Simulation summary

[HSE06] hexagonal NaCaRe₃O₁₂ (P6₃/m, No. 176): calculated band gap = 5.88 eV
[r2SCANh] chalcopyrite-type zinc germanium phosphide: calculated band gap = 1.92 eV; vs experiment: band gap 2.0 eV (single crystal, absorption edge and electroreflectance)
[PBE] orthorhombic LaYAl₂O₆ (Pmn2₁, No. 31): calculated band gap = 4.78 eV
[r2SCAN] La3Ru4Sn4 (I-43m): calculated band gap = 0.00 eV
[PBE] hexagonal EuGa₂ (P6/mmm, No. 191): calculated band gap = 0.00 eV
[HSE06] chalcopyrite NaPN2 (I-42d): calculated band gap = 6.16 eV
[r2SCAN] Mn2SnSe3S (Amm2): calculated band gap = 0.15 eV
[HSE06] rhombohedral CdPdO₃ (R3̄, No. 148): calculated band gap = 2.46 eV